Task: estimate the r²SCAN result for wolframite-type MgWO4 in P2/c.
Answer: V/N 10.9 Å³ per atom
Experimentally, it has a volume of 10.98 Å³/atom (diffraction).

Task: estimate the PBE0 result for ordered Ge<sub>1.5</sub>Si<sub>1.5</sub>N<sub>4</sub> in Pm, no. 6 (P = 2 GPa).
Answer: calculated bandgap energy 5.67 eV

Q: What does DFT-LDA give for ordered Cd<sub>0.5</sub>Zn<sub>0.5</sub>S in P3m1, no. 156?
A: The lowest Γ-point phonon frequency excluding acoustic modes (imaginary reported as negative) is 52.55 cm-1.

Task: estimate the PET-OMAD-S (machine-learned potential) result for ordered Cd<sub>0.5</sub>Hg<sub>0.5</sub>S in P3m1, no. 156.
Answer: lowest Γ-point phonon frequency excluding acoustic modes (imaginary reported as negative) 28.81 cm-1

Q: What does GGA-PBE give for CSiO<sub>4</sub> in C2, no. 5?
A: The ΔE<sub>f</sub> is -1.80 eV per atom.

Task: estimate the rev-vdW-DF2 result for boron arsenide in P6<sub>3</sub>/mmc, no. 194.
Answer: ΔE<sub>f</sub> 0.42 eV per atom

Q: What does DFT-LDA give for TiSiS<sub>2</sub> in Pmm2, no. 25 (ε = +1.5% along [100], all other strain components zero)?
A: The DOS at E<sub>F</sub> is 0.193 states/eV per atom, the Fermi-surface average of v<sub>F</sub> is 4.290 10⁵ m/s and the axial stress under uniaxial loading (tensile positive) is 2.304 GPa.

Task: estimate the GGA-PBE result for NaSnS<sub>2</sub> in Imma, no. 74.
Answer: N(E) within ~0.4 eV of E<sub>F</sub> 0.257 states/eV per atom

Q: What does GFN1-xTB (tight binding) give for LiC<sub>12</sub> in P6/mmm, no. 191 (uniaxial strain ε = +1.2% along [1-100])?
A: The N(E) within ~0.4 eV of E<sub>F</sub> is 0.112 states/eV per atom, the E<sub>strain</sub> is 3.535 meV atom⁻¹ and the axial stress under uniaxial loading (tensile positive) is 10.99 GPa.

Task: estimate the PBE+U result for Sr4La2Mn6O13 in Fmmm.
Answer: calculated lowest unoccupied minus highest occupied band energy on the Brillouin-zone sampling grid (can exceed the band gap, 0 if smaller than 0.1 eV) 0.00 eV

Q: What does r²SCAN give for Th<sub>2</sub>AsN<sub>2</sub> in I4/mmm, no. 139 (P = 2 GPa)?
A: The calculated bandgap energy is 0.00 eV.

Q: What does GFN1-xTB (tight binding) give for Ga<sub>3</sub>PAs<sub>2</sub> in Imm2, no. 44 (ε = -2.25% along [001], all other strain components zero)?
A: The lowest Γ-point phonon frequency excluding acoustic modes (imaginary reported as negative) is 63.13 cm-1.

Task: estimate the CHGNet 0.3.0 (machine-learned potential) result for fcc iridium in Fm-3m, no. 225.
Answer: isotropic aggregate V<sub>P</sub> 4.543 km/s, S-wave velocity of the polycrystalline material 1.866 km/s and Debye temperature from elastic constants 257.5 K
As measured, it has a longitudinal speed of sound of 5285 m/s, or 5.285 km/s (polycrystal, 293 K), a transverse speed of sound of 3050 m/s (fcc) and a Debye temperature of 420 K (low-temperature value).

Task: estimate the GGA-PBEsol result for ordered Sn<sub>0.0625</sub>Ge<sub>0.0625</sub>Si<sub>0.875</sub> in P-42m, no. 111 (uniaxial strain ε = -1.5% along [100]).
Answer: V/N 20.8 Å³ per atom

Task: estimate the DFT-LDA result for LiTaO3 in R-3c (remark: doubtful).
Answer: CBM effective mass 0.60 m₀

Q: What does DFT-LDA give for orthorhombic-II hafnia (+1% (010) biaxial strain)?
A: The V/N is 9.6 Å³ per atom.
Measurements on unstrained HfO2 (P21/c) find a volume of 11.53 Å³/atom (diffraction).

Task: estimate the GGA-PBEsol result for aluminum tantalate in Cmmm, no. 65.
Answer: m<sub>h</sub>* (harmonic average over directions) 1.643 m₀

Q: What does GGA-PBE give for GeSi<sub>2</sub>O<sub>6</sub> in C2, no. 5 (-2.25% (100) biaxial strain)?
A: The distance from Si to its farthest first-shell neighbor is 1.646 Å and the perpendicular strain ε<sub>⊥</sub> along the (100) normal is 1.459 %.

Q: What does PW91 give for FePtB in Fmmm, no. 69?
A: The calculated bandgap energy is 0.00 eV.

Q: What does GGA-PBEsol give for ordered W<sub>0.5</sub>Mo<sub>0.5</sub>N in P3m1, no. 156 (+1% (0001) biaxial strain)?
A: The V/N is 10.1 Å³ per atom.

Task: estimate the GGA-PBEsol result for Pt<sub>3</sub>NiAl<sub>4</sub> in R3, no. 146 (uniaxial strain ε = +1% along [1-100]).
Answer: E<sub>strain</sub> 0.888 meV atom⁻¹ and axial stress under uniaxial loading (tensile positive) 2.081 GPa

Q: What does GGA-PBEsol give for L12 AuCu<sub>3</sub> in Pm-3m, no. 221 (ε = +3% along [001], all other strain components zero)?
A: The N(E) within ~0.2 eV of E<sub>F</sub> is 0.304 states/eV per atom, the Fermi-surface average of v<sub>F</sub> is 8.307 10⁵ m/s, the E<sub>strain</sub> is 6.306 meV atom⁻¹ and the axial stress under uniaxial loading (tensile positive) is 5.804 GPa.

Task: estimate the GGA-PBEsol result for TaNSe in P2<sub>1</sub>/c, no. 14 (remark: without LO-TO splitting).
Answer: highest optical phonon frequency at Γ 730 cm-1

Q: What does HSE give for a nanosheet of Sc<sub>2</sub>As<sub>2</sub>SeS<sub>3</sub>Te<sub>2</sub> (same cell size and shape as Sc<sub>2</sub>Sb<sub>2</sub>SeS<sub>3</sub>Te<sub>2</sub>) (remark: doubtful)?
A: The electron affinity (EA) is 4.84 eV.